First-principles data

With DFT-HSE06, we obtain for a 2D form of Hf3Se5S a computed bandgap of 1.43 eV.
When GeSe (orthorhombic (GeS-type, Pnma)) is measured, the ionisation energy is 5.47 eV (photoemission). Calculations on a 2D form of rhombohedral GeSe (2 layers) with rev-vdW-DF2 (remark: doubtful) yield an ionisation energy of 5.71 eV.
Calculations on the (110) facet of HP3-SiS2 (7.8 Å film) with DFT (LDA) yield an ionisation energy of 6.86 eV.
Calculations on NaLiSe (F-43m) with PET-OMat-S (machine-learned potential) yield a bulk elastic modulus of 27 GPa.
With DFT-PBEsol, we obtain for the (010) surface of Mg3CdO4 (C2/m) (7.7 Å film) (remark: doubtful: it includes the strain energy of another functional's geometry) a surface energy γ of 2.11 J m-2.
Calculations on a 2D form of AgBP2S6 (C2) (3 layers) with r2SCAN+rVV10 yield an electron affinity (EA) of 4.50 eV.
With PBE+D3, we obtain for In3Sb3SeTe4S4 (Cm) a mixing energy relative to In3Sb3SeTe8 and In3Sb3SeS8 in the Cm structure of 15.18 meV/atom.
With HSE06@PBE, we obtain for the (100) surface of GeSiO4 (Cmmm) (6.1 Å film) an electron affinity (EA) of 4.66 eV.